revPBE+D3 predicts that chalcopyrite MnGeP₂ (remark: D3 may have made this false) has a formation energy of -0.2 eV/atom.
vdW-DF-cx gives Ba₂GdInTe₅ [Cmc2₁, no. 36] a volume of 35 Å³/atom. In experiments on Ba2GdInTe5 (Cmc21), the volume is 35.32 Å³/atom (153 K, diffraction).
MS2 gives full-Heusler Co₂FeGa a magnetic moment of 1.2 μB/atom. When Co2FeGa (Fm-3m) is measured, the saturation moment per atom is 1.3 μB (low temperature compared to Tc, SQUID magnetometry).
rev-vdW-DF2 gives CsCl-type NH₄Cl [P4̄3m, no. 215] a lattice constant a of 3.820 Å.
r²SCAN0 gives rock-salt SrSe [Fm-3m] (remark: of the electrons alone, at long wavelengths) a refractive index of 2.09 and a birefringence of 0.000. Experimentally, it has a refractive index of 2.22 (at 589 nm).
revPBE gives K₄Ge(P₂S₆)₂ [C2/c, no. 15] (remark: it relaxed far from the starting structure) a calculated band gap of 2.4 eV. Experiment gives K4Ge(P2S6)2 (monoclinic) a band gap of 3.0 eV (single crystal).
MS2 gives CeRu₂Si₂ [I4/mmm, no. 139] a volume of 17 Å³/atom. Experiment gives CeRu2Si2 (I4/mmm) a volume of 17.15 Å³/atom (diffraction).
RPBE gives calcite-type GaBO₃ a lattice constant a of 4.660 Å and a lattice constant c of 14.630 Å. As measured, GaBO3 (R-3c) has a = 4.566, c = 14.176 Å (100 K, diffraction).